HISS+SOC run on AgNb₆Ni [Pm3̄] finished: volume = 16.9 Å³/atom
WC run on ordered In₀.₂₅Al₀.₇₅P [Amm2] finished: volume = 21.9 Å³/atom
HSEsol run on RuIn3 [P42/mnm] finished: volume = 21.7 Å³/atom
HSE06 hybrid DFT run on La₄N₂O₃ [C2/m] finished: volume = 19.2 Å³/atom
HSE06 hybrid DFT run on BaCaNH [P63mc], +2.4% uniaxial strain along [0001] finished: volume = 19.6 Å³/atom
optPBE-vdW run on FePbRuZr [F4̄3m] finished: volume = 17.0 Å³/atom
PET-OMat-S (machine-learned potential) run on Cu₂Pd₅Sb [I4/mmm] finished: volume = 15.1 Å³/atom
r2SCAN meta-GGA run on RuW [Pm3̄m] finished: volume = 15.0 Å³/atom
DFT (PBEsol) run on Sn2Ge2Si3 [R3m] finished: volume = 24.6 Å³/atom
DFT (PBEsol) run on B₂Ni₃Sc [P6/mmm] finished: volume = 10.2 Å³/atom
r2SCAN meta-GGA run on B2 IrTi finished: volume = 15.0 Å³/atom; vs experiment: IrTi (P4/mmm): volume 15.21 Å³/atom (diffraction)
EAM (force field) run on Al₅AuNi₂ [P2] finished: volume = 15.5 Å³/atom
HSE12s run on CrIn₁₂ [Im3̄] (remark: not the ground state; doubtful) finished: volume = 25.6 Å³/atom
r2SCAN meta-GGA run on MoPd [Pm-3m] finished: volume = 15.5 Å³/atom
SevenNet-0 (machine-learned potential) run on CMo₃N₃Nb [P3m1] finished: volume = 10.7 Å³/atom
DFT (PBEsol) run on Y2FeAu [P4/mmm], +1.5% biaxial strain in the (001) plane finished: volume = 20.6 Å³/atom
MACE-MPA-0 (machine-learned potential) run on Ba₂Bi₂Se₇ [Imma] finished: volume = 33.2 Å³/atom
MACE-MPA-0 (machine-learned potential) run on AlCo₄Ti₃ [P4/mmm] finished: volume = 12.8 Å³/atom
DFT (PBEsol) run on Pb₃Se₃Sn₂Te₂ [R3̄m] finished: volume = 29.4 Å³/atom
DFT (PBEsol) run on Ga₂HfMgO₆ [R3], +3% [0001] uniaxial strain finished: volume = 10.7 Å³/atom
rVV10 run on Hf₂Se₇TeZr₂ [Cm], at 6 GPa finished: volume = 23.6 Å³/atom
DFT (PBEsol) run on AuCd₄Pt₃ [P4/mmm] finished: volume = 17.1 Å³/atom
DFT (PBEsol) run on Cs₄CuRbSb₂ [R3̄m] finished: volume = 42.2 Å³/atom
PET-MAD-S 1.6 (machine-learned potential) run on ordered Ge₁.₅Si₁.₅C [Pm], +1% (001) biaxial strain finished: volume = 16.4 Å³/atom